Computed values

| Formula | Symmetry | Case | Functional | Cell volume per atom [Å3/atom] | expt. |
|---|---|---|---|---|---|
| GaAl2P2Sb | I-4m2 | +2% biaxial strain in the (001) plane | PBEsol | 23.5 | - |
| ZnCP2 | R-3m | - | PBEsol | 17.8 | - |
| Ga3AlAs3Sb | R3m | - | HSE06 | 24.4 | - |
| cubic zirconium mononitride | - | +0.8% biaxial strain in the (110) plane | OFR2 | 12.1 | unstrained ZrN (Fm-3m): volume = 11.99 Å³/atom (diffraction) |
| Sc$_{2}$Te | I4/mmm, No. 139 | - | PET-OMat-S (machine-learned potential) | 22.9 | - |
| ScPt2Zn | I4/mmm | - | HSE12s | 15.7 | - |
| CaHfN2 | P4/nmm | - | PBEsol | 15.4 | - |
| cubic scandium mononitride | - | - | PET-OMat-S (machine-learned potential) | 11.5 | volume = 10.94 Å³/atom (diffraction) |
| CsCl-type RhIn | Pm-3m | -1.6% biaxial strain in the (110) plane | PBEsol | 16.0 | unstrained RhIn (Pm-3m): volume = 16.32 Å³/atom (diffraction) |
| SrSiO3 | Pm-3m | at 5 GPa | PBEsol | 9.5 | SrSiO3 (C2/c) at ambient pressure: volume = 14.87 Å³/atom (293 K, diffraction) |
| Sr2SnF8 | C2/m | - | MS-B86bl | 16.9 | - |
| Ti$_{3}$Mo$_{2}$WGe$_{2}$Si | Amm2, No. 38 | - | LDA | 14.8 | - |
| HfPbSe3Te | P3m1 | +2.4% biaxial strain in the (0001) plane | r2SCAN+rVV10 | 28.7 | - |
| Hf$_{2}$GaSi$_{3}$ | R$\bar{3}$m, No. 166 | - | optB88-vdW | 16.1 | - |
| Ga$_{3}$AlP$_{2}$N$_{2}$ | Amm2, No. 38 | - | PBEsol | 15.2 | - |
| Ni2CuIn | P4/mmm | - | SCAN | 12.7 | - |
| Ga2TeS | P63mc | +0.8% biaxial strain in the (0001) plane | HSE06+D3 | 27.1 | - |
| In$_{2}$Ga$_{2}$SeS$_{3}$ | Pm, No. 6 | - | PBEsol | 27.7 | - |
| LaBiAl$_{2}$O$_{6}$ | Imm2, No. 44 | +1.5% uniaxial strain along [100] | SevenNet-0 (machine-learned potential) | 11.4 | - |
| ZrCoBi | F$\bar{4}$3m, No. 216 | -2% uniaxial strain along [110] | LDA | 18.7 | - |
| moncheite (platinum ditelluride) | - | +0.5% uniaxial strain along [11-20] | optB86b-vdW | 25.1 | unstrained PtTe2 (P-3m1): volume = 24.43 Å³/atom (diffraction) |
| HfGaGe | Imma, No. 74 | - | r2SCAN+SOC | 17.6 | - |
| LaY$_{3}$Se$_{6}$ | Fdd2, No. 43 | - | PBEsol | 29.2 | - |
| ZnMg$_{3}$SeTe$_{3}$ | Pmm2, No. 25 | - | PET-MAD-S 1.6 (machine-learned potential) | 30.5 | - |